{"formula": "Se6 Si1 Sn2", "sg": "#15", "xc": "HSE06", "theoretical least direct gap [eV]": 2.12}
{"formula": "La2 O6 Ti1 Zn1", "sg": "#14", "xc": "HSE06", "theoretical band gap [eV]": 4.7, "experiment": "band gap = 3.9 eV (powder, diffuse reflectance)"}
{"formula": "La2 Ni1 O6 Ti1", "sg": "#11", "xc": "r²SCAN+U", "theoretical band gap [eV]": 2.9}
{"formula": "Fe2 Ni7", "sg": "#162", "case": "(21̄1̄2) facet", "xc": "r²SCAN", "work function [eV]": 4.6}
{"formula": "Ge2 O7 Sc2", "sg": "#14", "xc": "r²SCAN", "volume [Å³/atom]": 12}
{"formula": "Bi1 La3 O1", "sg": "#221", "xc": "r²SCAN+rVV10", "theoretical band gap [eV]": 0.0}
{"formula": "Mo1 Nb6 Ru1", "sg": "#166", "case": "(022̄1) facet", "xc": "r²SCAN+rVV10", "surface energy [J/m2]": 3.1}
{"formula": "Ba1 Ge3", "sg": "#194", "xc": "r²SCAN", "volume [Å³/atom]": 26}
{"formula": "Cu2 Ga7 Ru1", "sg": "#128", "case": "(001) facet", "xc": "r²SCAN", "surface energy [J/m2]": 1.1}
{"formula": "K3 O8 V3", "sg": "#164", "xc": "r²SCAN+U", "bulk modulus [GPa]": 60}
{"formula": "Mg1 Ni4 O8", "sg": "#166", "xc": "Boltzmann equation in the hybrid HSE06", "share of the lattice thermal conductivity that is tunnelling between modes at 300 K by the Boltzmann equation in HSE06 [%]": 1.11, "mean width of the phonons, as a share of their frequency, at 300 K by the Boltzmann equation in HSE06 [%]": 0.71}
{"formula": "Zr5Sn3P", "sg": "P63/mcm", "xc": "r²SCAN", "volume [Å³/atom]": 21}
{"formula": "pre-perovskite PbTiO3", "sg": "I4/m", "xc": "G0W0 with spin-orbit coupling", "theoretical band gap [eV]": 4.2}
{"formula": "GdRhTe", "sg": "F-43m", "xc": "r²SCAN", "volume [Å³/atom]": 23}
{"formula": "Lu1 Mo1 O4", "sg": "#15", "xc": "r²SCAN", "density [g/cm³]": 7.87, "energy above competing phases [meV/atom]": 11, "cohesive energy [eV/atom]": 6.41}
{"formula": "CuMnVO4", "sg": "Cmcm", "xc": "r²SCAN+U+rVV10", "shear modulus [GPa]": 44, "Young's modulus [GPa]": 118}